r2SCAN+rVV10 gives PbIn$_{16}$As$_{15}$ in #217 (spin polarisation off) an atomic volume of 29 A^3/atom.

r2SCANh predicts that Ir$_{6}$AlSc$_{17}$O$_{36}$ in #1 has an atomic volume of 12 A^3/atom.

DFT-r2SCAN gives Pd$_{2}$Ca$_{2}$Sb in #43 an atomic volume of 23 A^3/atom.

DFT-r2SCAN gives Ni40B16S in P1 (no spin) an atomic volume of 9 A^3/atom.

HSEsol predicts that La2SbH3 in P-3m1 has an atomic volume of 18 A^3/atom.

r2SCAN+rVV10 predicts that BaAs2P in C2/m has an atomic volume of 26 A^3/atom.

DFT-r2SCAN predicts that Sc$_{2}$SiS in #63 has an atomic volume of 18 A^3/atom.

r2SCAN+rVV10 predicts that AlZnAsSe in #160 has an atomic volume of 23 A^3/atom.

DFT-HSE06 gives PrNiBi in F-43m an atomic volume of 24 A^3/atom.

r2SCAN+rVV10 gives damiaoite (In$_{2}$Pt) an atomic volume of 22 A^3/atom. As measured, it has a volume of 21.48 Å³/atom (diffraction).

DFT-r2SCAN predicts that Ir$_{2}$CaP$_{2}$ in #154 has an atomic volume of 18 A^3/atom. In experiments on it, the volume is 17.74 Å³/atom (diffraction).

r2SCAN+rVV10 predicts that Hf$_{4}$TlS$_{8}$ in #166 has an atomic volume of 27 A^3/atom.

r2SCAN+rVV10 gives Pr2InTe in Cmcm an atomic volume of 32 A^3/atom.

r2SCAN+rVV10 predicts that AlSn$_{16}$B$_{7}$F$_{56}$ in #8 has an atomic volume of 15 A^3/atom.

DFT-r2SCAN predicts that Ir$_{2}$NaSi$_{2}$ in #139 has an atomic volume of 16 A^3/atom.

r2SCAN+rVV10 gives MoWNb$_{3}$ in #12 an atomic volume of 17 A^3/atom.

DFT-PBEsol predicts that Zn$_{3}$Mo in #221 has an atomic volume of 14 A^3/atom.

DFT-r2SCAN predicts that D022-Mn$_{3}$Ge in #139 has an atomic volume of 14 A^3/atom.

HSE06+D3 gives BiTmTe$_{3}$ in #160 an atomic volume of 32 A^3/atom.

DFT-r2SCAN gives Rh$_{8}$Ti in #139 an atomic volume of 14 A^3/atom.

DFT-HSE06 gives Sb$_{6}$O$_{8}$S in #148 an atomic volume of 18 A^3/atom.

r2SCAN+rVV10 predicts that Ga$_{9}$Pt$_{2}$Y$_{3}$ in #71 has an atomic volume of 18 A^3/atom.

r2SCAN+rVV10 predicts that MgCu$_{2}$SiSe$_{3}$S in #31 has an atomic volume of 21 A^3/atom.

DFT-PBEsol gives PdMgLiSb in #216 an atomic volume of 17 A^3/atom.

DFT-r2SCAN gives Gd$_{3}$B$_{2}$O$_{9}$H$_{3}$ in #9 an atomic volume of 10 A^3/atom.

r2SCAN+rVV10 gives V2Se in P4/nmm an atomic volume of 16 A^3/atom.

DFT-HSE06 gives In$_{10}$Si$_{2}$O$_{19}$ in #36 an atomic volume of 15 A^3/atom.

r2SCAN+rVV10 gives Dy$_{2}$Te$_{5}$O$_{13}$ in #2 an atomic volume of 15 A^3/atom. In the lab, Dy2Te5O13 (P-1) shows a volume of 15.40 Å³/atom (diffraction).

r2SCAN+U predicts that NbCu$_{7}$Lu$_{24}$O$_{48}$ in #1 has an atomic volume of 12 A^3/atom.

DFT-r2SCAN gives Ti$_{4}$SiN$_{2}$ in #194 an atomic volume of 12 A^3/atom.

DFT-PBEsol gives GaNi$_{24}$Sr$_{23}$O$_{72}$ in #1 an atomic volume of 12 A^3/atom.

r2SCAN+U gives Co$_{2}$CaO$_{4}$ in #59 an atomic volume of 11 A^3/atom.